[r²SCAN] Zn2SnSiN4 (I-4): average volume per atom = 11.8 Å³/atom
[GGA-PBEsol] HfZr3Au4Al4 (Imm2) (remark: doubtful: it relaxed to a cell whose proportions differ from the given one's by over 8%): formation energy = -0.64 eV per atom
[r2SCAN-L] CaPd2PSi (I4mm): density of electronic states g(E) within roughly 0.2 eV on either side of the Fermi level = 0.436 states/eV per atom
[DD-r2SCANH] NaLiZnSnSe4 (Pc), same cell size and shape as NaLiZnGeSe4: theoretical electronic band gap = 3.13 eV
[LDA] MgTaIr2 (Fm-3m): average volume per atom = 15.0 Å³/atom
[r2SCAN+D3(BJ)] CdHgZn2S4 (R3m), -4.5% axial strain in the [11-20] direction: average volume per atom = 21.8 Å³/atom
[TM] Hf2MoPt (Fm-3m): density of electronic states g(E) within roughly 0.2 eV on either side of the Fermi level = 0.334 states/eV per atom, Fermi velocity averaged over the Fermi surface = 4.428 10⁵ m/s
[HSEsol] CuZnAs (P63mc): average volume per atom = 17.5 Å³/atom
[r²SCAN] Heusler Co2MnGa (Fm-3m), +4.5% uniaxial strain along [111], other dimensions held: net magnetization = 1.18 μ_B/atom; vs observed: unstrained Co2MnGa (cubic Heusler, Fm-3m): saturation moment per atom 1.01 μB
[rVV10] 2H-tantalum disulfide (P63/mmc), +1.5% axial strain in the [11-20] direction: average volume per atom = 20.0 Å³/atom; vs observed: unstrained TaS2 (P63/mmc): volume 19.18 Å³/atom (diffraction)
[r²SCAN] HfPS (P4/nmm) (remark: doubtful): ρ0 × λ (∥ c) = 76.52 10⁻¹⁶ Ω m²
[SG4] YScInN3 (P3m1), -2.25% biaxial strain in the (10-10) plane: strain energy = 16.45 meV atom⁻¹, ⟨σ∥⟩ (tension positive) = -9.430 GPa